Computed values

At the r2SCAN+U level, MnSnF<sub>4</sub> (C2/c) shows a magnetization M of 0.00 μB per atom.

At the r2SCAN meta-GGA level, FeRh5Al4 (P4/mmm) shows a magnetization M of 0.43 μB per atom.

According to r2SCAN meta-GGA, La<sub>2</sub>Ru<sub>3</sub>Ga<sub>5</sub> (Ibam) has a magnetization M of 0.05 μB per atom.

At the r2SCAN meta-GGA level, Cs2UNb3O12 (R-3m) shows a magnetization M of 0.03 μB per atom.

At the r2SCAN meta-GGA level, CrMnFeGa (I-4m2) shows a magnetization M of 0.54 μB per atom.

According to r2SCAN+rVV10, BaSrNi<sub>3</sub> (P3m1) has a magnetization M of 0.10 μB per atom.

According to r2SCAN+rVV10, OsCl2F2 (Cmmm) has a magnetization M of 0.00 μB per atom.

In experiments on Mn2VGa (Fm-3m), the saturation moment per atom is 0.45 μB (polycrystal, 5 K, SQUID VSM magnetisation). At the r2SCAN meta-GGA level, Mn<sub>2</sub>VGa (Fm-3m) shows a magnetization M of 1.11 μB per atom.

According to r2SCAN+U, Bi<sub>3</sub>Mn<sub>2</sub>Sb<sub>3</sub>O<sub>14</sub> (R-3m) has a magnetization M of 0.00 μB per atom.

According to r2SCAN+U, Mg<sub>14</sub>NiFeO<sub>16</sub> (Pmmm) has a magnetization M of 0.00 μB per atom.

At the r2SCAN meta-GGA level, AgBiCuO4 (Imma) shows a magnetization M of 0.14 μB per atom.

According to r2SCAN+rVV10, K2LaPuSe4 (P2/m) has a magnetization M of 0.62 μB per atom.

At the r2SCAN+U level, NaTl2Cr3F12 (C2/m) shows a magnetization M of 0.00 μB per atom.

According to r2SCAN meta-GGA, VBAsO (P4/nmm) has a magnetization M of 0.00 μB per atom.

According to r2SCAN meta-GGA, LaCe<sub>2</sub>Ge (P2<sub>1</sub>/m) has a magnetization M of 0.00 μB per atom.

At the r2SCAN meta-GGA level, CaNiRh (Imma) shows a magnetization M of 0.00 μB per atom.

According to r2SCAN meta-GGA, GdPdPtIn (P6<sub>3</sub>mc) has a magnetization M of 1.82 μB per atom.

According to r2SCAN meta-GGA, U<sub>2</sub>Co<sub>3</sub>Si (P6<sub>3</sub>/mmc) has a magnetization M of 0.00 μB per atom.

At the r2SCAN meta-GGA level, Ba8In2Ga (C2/m) shows a magnetization M of 0.10 μB per atom.

According to r2SCAN+U, KCeCr<sub>2</sub>O<sub>8</sub> (P-3m1) has a magnetization M of 0.08 μB per atom.

According to r2SCAN meta-GGA, Rb<sub>2</sub>Li<sub>2</sub>PuO<sub>4</sub> (C2/m) has a magnetization M of 0.00 μB per atom.

At the r2SCAN+rVV10 level, BaCuPuSe4 (P21/m) shows a magnetization M of 0.62 μB per atom.

At the r2SCAN+rVV10 level, monoclinic K₂Rb₃S₆U (C2/m) shows a magnetization M of 0.08 μB per atom.

According to r2SCAN meta-GGA, Ce<sub>5</sub>Y<sub>3</sub>N<sub>8</sub> (R-3m) has a magnetization M of 0.00 μB per atom.